Formula  Symmetry  System  Theory  Remark  Average volume per atom [Å³/atom]  lab value
monoclinic magnesium tungstate  -  -1.5% uniaxial strain along [010]  SCAN  -  10.8  unstrained MgWO4 (P2/c): volume 11.00 Å³/atom (diffraction)
YTeF  No. 194  -  HSE06  -  24.5  -
Ti6In2O  No. 164  started as P-3m1  r²SCAN  -  16.2  -
ordered Cs2CaCl2I0.5Br1.5  No. 38  -  PET-MAD-S 1.6 (machine-learned potential)  -  38.7  -
LiZrIrSn  No. 131  -  PET-OMAD-S (machine-learned potential)  -  16.9  -
Ba2AgSbO6  No. 87  -1.2% uniaxial strain along [001]  PBEsol  -  14.3  -
3C-silicon carbide  -  -  PET-OMAD-S (machine-learned potential)  -  10.3  volume 10.35 Å³/atom (diffraction)
thortveitite-type zinc pyrophosphate  -  -  PBEsol  -  10.8  Zn2P2O7 (C2/c): volume 10.96 Å³/atom (diffraction)
mercury telluride  No. 194  -  PBEsol  -  33.6  HgTe (F-43m): volume 33.85 Å³/atom (diffraction)
Mn2MoN  No. 160  -  r²SCAN  doubtful  11.3  -
Sr5LaN4  No. 12  +0.5% biaxial strain in the (100) plane  PET-MAD-S 1.6 (machine-learned potential)  -  23.9  -
double perovskite tricalcium tungstate  -  +1.2% uniaxial strain along [100]  r²SCAN  -  13.0  unstrained Ca3WO6 (P21/c): volume 12.91 Å³/atom (diffraction)
Si2SO3  No. 1  P1 order with 42% unlike pairs  r²SCAN  -  16.6  -
2H-NbSe2  P63/mmc  +3% uniaxial strain along [1-100]  HSE06+D3(BJ)  -  20.9  unstrained NbSe2 (P63/mmc): volume 21.44 Å³/atom (diffraction)
chi-WCo3  -  -  PBEsol  -  11.1  volume 11.69 Å³/atom (diffraction)
C2H12Ga2N2  No. 14  at 1.5 GPa  rVV10  -  8.6  -
CsHgNO3Cl2  No. 194  +0.5% biaxial strain in the (10-10) plane  HSE06  -  23.9  -
Ta6MoW4Cu  No. 44  -  r²SCAN  -  16.5  -
AlAuB4  No. 191  at 12 GPa  PBEsol  -  8.8  -
Ba2SnP2  No. 71  -  r²SCAN  -  28.7  -
Ta3HfO8  No. 139  -  PBEsol  -  10.3  -
iron distannide  No. 70  -  r2SCAN+rVV10  -  19.4  FeSn2 (I4/mcm): volume 18.92 Å³/atom (295 K, diffraction)
yttrium monocarbide  No. 187  -  r2SCAN+SOC  -  16.7  -
barium gallate  No. 62  -  SevenNet-0 (machine-learned potential)  -  13.2  -
ordered Mg0.25Cd0.5Hg0.25S  No. 121  +0.8% uniaxial strain along [100]  PBEsol  -  24.4  -
SrZnSi2O6  No. 148  -  MACE-MPA-0 (machine-learned potential)  -  12.5  -
ordered BaCoRhAs1.5P0.5  No. 5  at 4.5 GPa  MACE-MPA-0 (machine-learned potential)  -  19.5  -
BaMgLa2O5  No. 71  -  rSCAN  -  15.5  -
LaSH  P-6m2  at 6 GPa  r²SCAN  -  17.2  -
CdPbAs2  Ama2  -  WC  -  29.4  -
KIn3As2Se2  No. 115  -  PBEsol  -  31.6  -
Y2CuAgSe4  No. 6  +1.2% biaxial strain in the (001) plane  PBEsol  -  24.0  -